With r²SCAN, we obtain for tetragonal Cd$_{2}$AgZr in P4/mmm (at the lattice parameters of ZrAgIn$_{2}$) an electronic DOS in a window of about ±0.2 eV centered on the Fermi energy of 0.963 states/eV per atom, an average Fermi velocity of 3.633 10⁵ m/s, an intraband plasma frequency ω$_{p}$ (isotropic average) of 4.653 eV, a free-carrier plasma energy in the ab plane of 4.516 eV, a c-axis Drude plasma frequency of 4.915 eV and a (ρλ)_avg over directions of 10.09 10⁻¹⁶ Ω m².

Calculations on trigonal Pd$_{2}$Pt in P$\bar{3}$m1 with DFT-LDA yield an electronic DOS in a window of about ±0.2 eV centered on the Fermi energy of 1.885 states/eV per atom and an average Fermi velocity of 3.162 10⁵ m/s.

Calculations on rhombohedral LaLiNI in R3m with PET-OMAD-S+D3(BJ) (machine-learned potential) yield a ΔE$_{f}$ of -1.32 eV atom⁻¹.

Calculations on orthorhombic CoPtGeSi in Pmn2$_{1}$ with r²SCAN yield a theoretical band gap of 0.00 eV.

Calculations on Ba3Au2Cd2As4 in P-3m1 with MACE-MPA-0 (machine-learned potential) yield a C44 of 24.86 GPa, a VRH Poisson's ratio of 0.268, a longitudinal sound velocity v$_{l}$ (polycrystalline) of 3.524 km/s, a shear sound speed (polycrystalline) of 1.985 km/s and a Debye temperature from elastic constants of 216.0 K.

Calculations on monoclinic barium thiosilicate in P2$_{1}$/m with SevenNet-l3i5 (machine-learned potential) (remark: without LO-TO splitting) yield a maximum zone-center phonon frequency (no LO-TO splitting) of 499 cm-1.

Calculations on NbS in P-6m2 (-1% biaxial strain in the (10-10) plane) with HSE yield a frequency of the lowest Γ-point optical mode (negative values denote imaginary frequencies) of 381.6 cm-1.

Calculations on cubic IrMoVTa in F$\bar{4}$3m with HSE yield a volume per atom of 15.0 A^3/atom.

Calculations on Al4S4TeSe in Cm (-3% biaxial strain in the (100) plane) with r2SCAN+D3(BJ) yield a maximum first-shell bond length around sulfur of 2.378 Å and a lattice strain perpendicular to the (100) planes of 3.106 %.

With HSE, we obtain for CuAgZnSiSe4 in I-4 an electron band mass of 0.15 mₑ.

Experiment gives MgCO3 (R-3c) at ambient pressure a volume of 9.32 Å³/atom (diffraction). With r2SCAN+D4, we obtain for magnesite (magnesium carbonate) in R$\bar{3}$c (under 10 GPa) a volume per atom of 8.5 A^3/atom.

Calculations on trigonal AlSiP in P3m1 (biaxially strained by -3% in the (0001) plane) with rSCAN yield a volume per atom of 19.5 A^3/atom.

Calculations on trigonal ZnSrLiF$_{6}$ in P312 with r²SCAN yield a volume per atom of 13.3 A^3/atom.

With HSE, we obtain for TaVW2 in Imm2 (on the lattice of TaNbW2) a theoretical band gap of 0.00 eV.

With r2SCAN+SOC, we obtain for trigonal Sn$_{2}$AlYMg in P3m1 (at the lattice parameters of MgYAlGe$_{2}$) an electronic DOS in a window of about ±0.2 eV centered on the Fermi energy of 0.161 states/eV per atom.

With PET-OMat-S (machine-learned potential), we obtain for V3Ti in Cmmm a volume per atom of 14.4 A^3/atom.